With SevenNet-l3i5 (machine-learned potential), we obtain for Fe₆NiPtN₂ [P4/mmm] (P4/mmm chemical order, 67% hetero-pairs) an atomic volume of 11.1 Å³ per atom.

Calculations on Pb₃ZrTi₂O₉ [P4/mmm] with PBEsol yield an atomic volume of 12.8 Å³ per atom.

With HISS, we obtain for TaNbNi₂Si₂ [Pmn2₁] an atomic volume of 13.1 Å³ per atom.

Experiment gives unstrained NaSbS2 (P-1) a volume of 23.95 Å³/atom (diffraction). Calculations on sodium metathioantimonite [C2/m] (+1.5% (001) biaxial strain) with PBEsol yield an atomic volume of 22.8 Å³ per atom.

Calculations on Fe2NiAlC [P4/mmm] with LDA yield an atomic volume of 9.9 Å³ per atom.

Calculations on Sc4GeSe3 [Fmmm] with r2SCAN yield an atomic volume of 20.6 Å³ per atom.

As measured, C2H5N7O4 (P21/c) has a volume of 9.37 Å³/atom (153 K, diffraction). Calculations on C₂H₅N₇O₄ [P2₁/c] with rVV10 yield an atomic volume of 9.3 Å³ per atom.

Calculations on C₂ZnN₂Se₂ [C2/m] (0.5 GPa) with r2SCAN+rVV10 yield an atomic volume of 18.0 Å³ per atom.